GdBiS3 (gadolinium bismuth sulfide) in Cm / rMS-RPBEl / magnetization M: 1.4 μ_B/atom
BaSr2FeO5 (barium strontium iron oxide) in Immm / DFT (LDA) / magnetization M: 0.3 μ_B/atom
Fe2Zr3Si4 (iron zirconium silicide) in C2/m, (010) facet, slab thickness = 5.8 Å / HISS / magnetization M: 0.5 μ_B/atom
Pt8Al, (100) film, about 8 Å thick ({110} on the underlying cubic axes), with Ni for the outermost Pt / DFT (r2SCAN) / magnetization M: 0.4 μ_B/atom
CrRh in P4/mmm, (110) surface, 11.1 Å film / r2SCAN+rVV10 / magnetization M: 1.6 μ_B/atom
LiCrSe2 (lithium chromium selenide) in P-3m1 / hybrid DFT (HSE06) / magnetization M: 0.8 μ_B/atom
Rh4Co5 intermetallic in I4/mmm / DFT-PBEsol / magnetization M: 1.0 μ_B/atom
MgMnBr6 (magnesium manganese bromide) in P-1 / DFT (r2SCAN) / magnetization M: 0.4 μ_B/atom
MgMn5Se6 (magnesium manganese selenide) in P-62m / DFT-PBEsol / magnetization M: 2.0 μ_B/atom
perovskite NaFeF3 (001), slab thickness = 8.1 Å / DFT (r2SCAN) / magnetization M: 0.8 μ_B/atom
NdRh2Ge2 (neodymium rhodium germanide) in I4/mmm / DFT-PBEsol (remark: doubtful) / magnetization M: 0.7 μ_B/atom [measured: saturation moment per atom 0.518 μB (in a saturating field, 4.2 K, extraction magnetometry)]
BaV2CoO8 (barium vanadium cobalt oxide) in P-3, (10-10) facet, slab thickness = 8.9 Å / hybrid DFT (HSE06) / magnetization M: 0.2 μ_B/atom
RuCoCu intermetallic, (10-10)-cut slab, film thickness ~9 Å / DFT-PBEsol / magnetization M: 0.6 μ_B/atom
La2NiTiO6 in P21/c, (010) surface, 5.5 Å film / WC / magnetization M: 0.2 μ_B/atom
MoO2 (molybdenum oxide) in Fm-3m, (111) facet, slab thickness = 8.5 Å / TASK / magnetization M: 0.7 μ_B/atom
PdNi4 intermetallic, (100)-cut slab, approximately 7 Å thick, {211} in cubic notation / DFT-PBEsol / magnetization M: 0.6 μ_B/atom